formula	space group	system	functional	remark	highest zone-center phonon [cm-1]	experiment
trigonal Cd3SSeTe	P3m1, trigonal	-	Stillinger-Weber (force field)	without LO-TO splitting	350	-
BiGaTe2H2	Pmm2	-	PET-MAD-S 1.6 (machine-learned potential)	without LO-TO splitting	1029	-
TiMoSe2	P-3m1	-	PET-OMat-S (machine-learned potential)	without LO-TO splitting	239	-
tetragonal Co3GaMn3Pb	P4mm, tetragonal	-	SevenNet-l3i5 (machine-learned potential)	without LO-TO splitting	276	-
Al2BN3	-	nanosheet, biaxially strained in plane by +1%	PBEsol	without LO-TO splitting	1096	-
tetragonal CrMnO6Sr2	P4/mmm, tetragonal	-	PET-OMat-S (machine-learned potential)	without LO-TO splitting	524	-
tetragonal Ge2O6PbSr	P4/mmm, tetragonal	-	SevenNet-0 (machine-learned potential)	without LO-TO splitting	664	-
tetragonal Li2O6PTa	P4/m, tetragonal	-	PBE	without LO-TO splitting	928	-
cubic C2GaInY6	Fm-3m, cubic	-	PET-MAD-S 1.6 (machine-learned potential)	without LO-TO splitting	522	-
cubic gallium arsenide	-	-2% uniaxial strain parallel to [001]	Tersoff (force field)	without LO-TO splitting	355	unstrained GaAs (F-43m): highest zone-centre phonon = 269 cm⁻¹ (far-infrared ellipsometry)
zirconium disulfide	-	nanosheet	PBEsol	without LO-TO splitting	343	-
ZnSnN2	R-3m	on the lattice of ZnGeN2	PET-OMat-S (machine-learned potential)	without LO-TO splitting	649	-